When NaSi2N3 (Cmc21) is measured, the volume is 10.59 Å³/atom (293 K, diffraction). hybrid DFT (HSE06) predicts that NaSi$_2$N$_3$ [Cmc2$_1$, orthorhombic] has an atomic volume of 11 Å³ per atom. phonons alone in r2SCAN, at 300 K predicts that Nb$_2$Te$_2$Se [P2$_1$/m, monoclinic] has an electron mean free path λ at 300 K (r2SCAN) of 1.5 nm. r2SCAN+U predicts that double perovskite La$_2$NiTiO$_6$ has a D$_{calc}$ of 6.55 g/cm^3 and a formation energy with respect to competing phases of -28 meV/atom. r2SCAN+rVV10 predicts that CsHgI$_3$ [C2/m, monoclinic] has an atomic volume of 45 Å³ per atom. DFT (r2SCAN) gives Hf$_4$GaC$_3$ [P6$_3$/mmc, hexagonal] a proportion of the positive part of the thermal expansion coefficient α at 300 K cancelled by phonons with Grüneisen parameter γ < 0, from the r2SCAN functional of 0.00 % and a r2SCAN full-QHA average linear CTE at 300 K of 6.4 ×10⁻⁶ K⁻¹. r2SCAN+rVV10 gives Ca$_2$AgGaTe$_4$ [I$\bar{4}$2m, tetragonal] a magnetization M of 0.0 Bohr magnetons per atom. DFT (r2SCAN) gives Mo$_2$SbS$_2$ [P2$_1$/m, monoclinic] a modulus of rigidity of 53 GPa and an E of 133 GPa. r2SCAN+U gives Mn$_3$Ga$_2$O$_8$ [C2/m, monoclinic] a D$_{calc}$ of 5.08 g/cm^3 and a formation energy with respect to competing phases of 12 meV/atom. PET-MAD scaled to r2SCAN, in a cluster expansion on structures that the potential relaxed and DFT didn't predicts that CaAg2Zn3 [P6/mmm] (pair: Ag Zn) has a disordering temperature T$_{dis}$ (DFT-scaled MLIP-CE) of 330 K, an onset temperature of the fully disordered phase (DFT-scaled ML-potential cluster expansion) of 1090 K, an antisite concentration at 1000 K from a DFT-scaled cluster expansion of a machine-learned potential of 53.3 % and an E$_{ord}$ (MLIP-CE, scaled to DFT) of 16 meV/atom. DFT (r2SCAN) predicts that MgPd$_2$ [Pnma, orthorhombic] has a D$_{calc}$ of 8.59 g/cm^3, a formation energy with respect to competing phases of -12 meV/atom, a cohesive energy per atom of 3.89 eV atom⁻¹ and a density of states at the Fermi level of 0.20 per eV per atom. hybrid DFT (HSE06) predicts that double perovskite Ba$_2$MgTeO$_6$ has a theoretical minimum vertical gap between the valence and conduction bands of 4.10 eV, a D$_{calc}$ of 6.48 g/cm^3 and a formation energy with respect to competing phases of -63 meV/atom. r2SCAN+U predicts that Ba$_4$Mn$_3$O$_{10}$ [Cmce, orthorhombic] has a modulus of rigidity of 57 GPa and an E of 145 GPa. DFT (r2SCAN) gives Mn$_3$Pd [P$\bar{4}$m2, tetragonal] a bulk modulus B$_0$ of 106 GPa. hybrid DFT (HSE06) gives tetragonal PbTeO$_3$ a theoretical minimum vertical gap between the valence and conduction bands of 4.13 eV. In experiments on Pt (Fm-3m), the superconducting temperature is 0.0019 K (only powdered Pt superconducts). anisotropic Eliashberg theory in r2SCAN predicts that Pt has a T$_c$ (anisotropic Eliashberg, r2SCAN) of 2.1 K. Meep, on r2SCAN+U with the gap of HSE06 gives CaMo$_2$O$_4$ [Fd$\bar{3}$m, cubic] a WGP extinction ratio at 365 nm of 0.5 dB and a pass-axis transmittance of the wire grid at 365 nm of 95 %.